Simulation summary

According to DFT (PBEsol), RbNaH₂ in P4/mmm has a volume per atom of 20.9 Å^3/atom. At the PET-MAD-S 1.6 (machine-learned potential) level, Li₂Pt in P6/mmm shows a volume per atom of 13.3 Å^3/atom. Experimentally, Li2Pt (P6/mmm) has a volume of 13.46 Å³/atom (diffraction). At the DFT (PBE) level, Ti₄Al₂CN in P-3m1 shows a volume per atom of 13.6 Å^3/atom. According to PET-OMat-S (machine-learned potential), TaVSe₈ in P422 has a volume per atom of 22.1 Å^3/atom. According to DFT (PBEsol), Ta₂NbC₃ in I4/mmm has a volume per atom of 11.0 Å^3/atom. At the DFT (PBEsol) level, orthorhombic ZnGeN₂ shows a volume per atom of 11.6 Å^3/atom. Measurements on it find a volume of 11.40 Å³/atom (diffraction). According to DFT (PBEsol), In₅P₃As₂ in R3m has a volume per atom of 26.4 Å^3/atom. According to DFT-LDA, ScInSi₂O₇ in C2 has a volume per atom of 11.5 Å^3/atom. According to PET-OMAD-S (machine-learned potential), chalcopyrite CuGaS₂ has a volume per atom of 18.3 Å^3/atom. Experimentally, it has a volume of 18.75 Å³/atom (diffraction). According to PET-OMAD-S (machine-learned potential), TiPd₃Si₃Ge in Pm has a volume per atom of 14.9 Å^3/atom. At the DFT (PBEsol) level, In₄AlP₄Sb in I-4 shows a volume per atom of 25.7 Å^3/atom. At the DFT (PBE) level, Zn2SiGeN4 in P21 shows a volume per atom of 11.7 Å^3/atom. At the rVV10 level, WMoTe₄ in Cm shows a volume per atom of 26.7 Å^3/atom. At the optB88-vdW level, GaAlSb₂ in P-4m2 shows a volume per atom of 30.0 Å^3/atom. According to GFN1-xTB (tight binding), Al₆P₅Sb in Pmm2 has a volume per atom of 21.9 Å^3/atom. At the DFT (PBEsol) level, PtNi2 in I4/mmm shows a volume per atom of 12.1 Å^3/atom.